Within r2SCAN+U, the (01-12) face of F6 Ni1 Pd1 (#148) (top layer half a layer of F, then 2 F and NiPd, from the bulk band edges) is found to have an electron affinity (EA) of 7.38 eV.
Within r2SCAN with HSE06 band edges, Ag vacancy in AgCd2GaS4 (I-42m) (in the growth that favours it most) (remark: further charges may be stable) is found to have a ΔEf(q = +1) with the Fermi energy at the VBM of 1.34 eV, a ΔEf(q = 0) with the Fermi energy at the VBM of 1.17 eV and a ΔEf(q = -1) with the Fermi energy at the VBM of 1.50 eV.
The (100) face of O8 Pb2 Te1 U1 (#14) (top layer half a layer of Pb, then 2 O, from the bulk band edges) was studied in r2SCAN, where its ionization energy equals 5.36 eV.
Within r2SCAN, the (101) surface of SmCoGa5 (P4/mmm) (ending in Sm over Ga and, on the other side, ending in Ga over Ga and CoGa) is found to have a mean E_surf of 1.36 J/m^2 and an average isotropic surface stress (positive = tensile) of 1.7 N/m.
Within r2SCAN, the (0001) surface of MnNi3Al2 (P-3m1) (ending in Ni over Al) is found to have a work function φ of 4.09 eV.
Within HSE06, a N-for-O substitution in pre-perovskite lead titanium oxide (#87) (Wyck. 8h, x/a = 0.03, y/b = 0.6, z/c = 0) (remark: further charges may be stable) is found to have an E(1-/1+) - E_VBM of 1.01 eV and an E_CBM - E(1-/1+) of 2.51 eV.
A random mixed crystal of Zr₁.₅₂₄Ti₀.₄₇₆Cu (#139) was studied in r2SCAN, where its cell volume per atom equals 18.3 Å³/atom.
A pair made of a Na-for-Cu substitution and a Mg-for-Cu substitution in cuprite (dicopper oxide) was studied in r2SCAN (remark: the host may rearrange around Mg_Cu–Na_Cu(-1); the host may rearrange around Mg_Cu(-1)), where its association energy (> 0 is attractive) for Mg_Cu¹⁻ + Na_Cu⁰ -> (Mg_Cu-Na_Cu)¹⁻ equals 0.76 eV.
Within HSE06, the (100) face of gamma-tin(IV) nitride (top layer half a layer of Sn, then 2 N, from the bulk band edges) is found to have an ionization energy of 6.11 eV. Experimentally, Sn3N4 (Fd-3m) has an ionisation energy of 5.9 eV (film).
The (010) face of O6 Pt2 Sr3 (#15) (top layer half a layer of Pt, then PtO₄, from the bulk band edges) was studied in r2SCAN, where its electron affinity (EA) equals 3.33 eV.
Within PBE0, a pair made of a Ge-for-Ga substitution and a F-for-O substitution in β-gallia is found to have an E(0/2+) - E_VBM of 4.07 eV.
A pair made of an Y-for-Hf substitution and an Al-for-Si substitution in hafnium orthosilicate (#141) was studied in HSE06 (remark: the host may rearrange around Al_Si–Y_Hf(+1)), where its metastable E(0/1+) - E_VBM equals 0.50 eV and its metastable E_CBM - E(0/1+) equals 6.74 eV.
Within r2SCAN on a learned potential's paths, O vacancy (V_O) diffusion in ferroelectric orthorhombic zirconium oxide (ion charge: -2, path: the easiest that leads in all three directions) is found to have a 3D migration barrier of 0.75 eV.
Within HSE06, the (110) surface of Ba2MnTaO6 (I4/mmm) (ending in MnTaO4 over Ba2O2, from the bulk band edges) is found to have an electron affinity (EA) of 3.69 eV.
Within r2SCAN+rVV10 with HSE06 band edges, a Mg-for-Al substitution in Al2 As4 Ba2 Ca1 (#12) (optimal growth conditions for forming the defect) is found to have a ΔEf(q = 0) with the Fermi energy at the VBM of 0.36 eV and a ΔEf(q = -1) with the Fermi energy at the VBM of 0.50 eV.
The (111) face of L12 zirconium trialuminide (top layer ZrAl₃, then ZrAl₃) was studied in r2SCAN, where its vertical relaxation of surface aluminum (negative towards the centre of the slab) equals 0.20 angstrom and its vertical relaxation of surface zirconium (negative towards the centre of the slab) equals -0.10 angstrom.
Within r2SCAN with HSE06 band edges, a F-site vacancy in F1 Nd1 S1 (#129) (optimal growth conditions for forming the defect) is found to have a formation energy ΔEf with the Fermi level at the center of the bandgap of -0.39 eV.
Within r2SCAN with HSE06 band edges, a Cd-site vacancy in Cd1 Ge2 P4 Zn1 (#82) is found to have a number of unpaired electrons in the +1 charge state of 1, a number of unpaired electrons in the 0 charge state of 0.00 and a number of unpaired electrons in the -2 charge state of 0.00.
Within r2SCAN+rVV10 with HSE06 band edges, a Li-for-Zn substitution in Ag1 Cu1 Si1 Te4 Zn1 (#82) (optimal growth conditions for forming the defect) is found to have a formation energy ΔEf with the Fermi level at the center of the bandgap of -0.17 eV.
A Cl-for-O substitution in tetragonal strontium titanium oxide (4a (0, 0, 0.25)) was studied in HSE06 (remark: further charges may be stable; By its imaginary polar vibration the perfect crystal would distort at 0 K, and these numbers are for the undistorted form), where its E(0/1+) - E_VBM equals 3.39 eV and its E_CBM - E(0/1+) equals 0.00 eV.
The (01-18) surface of SiAsSe3 (R-3) (ending in Se over Se, As (out of SiAs), Si (out of SiAs), Se, Se and Se, from the bulk band edges) was studied in r2SCAN+rVV10, where its electron affinity (EA) equals 4.01 eV.
Within r2SCAN+rVV10 with HSE06 band edges, Ga vacancy in InGa2Te3 (C2/m) (site 4i at 0.24 0 0.29, in the growth that favours it most) (remark: further charges may be stable) is found to have a formation energy ΔEf with the Fermi level at the center of the bandgap of 0.63 eV.
Within HSE06, the (20-1) face of C₁₄H₁₂Br₂N₂Pb (#15) (top layer Br (out of HBr), then H, H, H (out of HBr), PbC₁₄N₂H₆, HBr, H, H, H, H, HBr and PbC₁₄N₂H₆, from the bulk band edges) is found to have an electron affinity (EA) of 3.59 eV.
Within r2SCAN+U, nickel niobate (#60) is found to have an energy above hull (E_hull) of 0.0 meV atom⁻¹ and a mass density of 5.61 g/cc.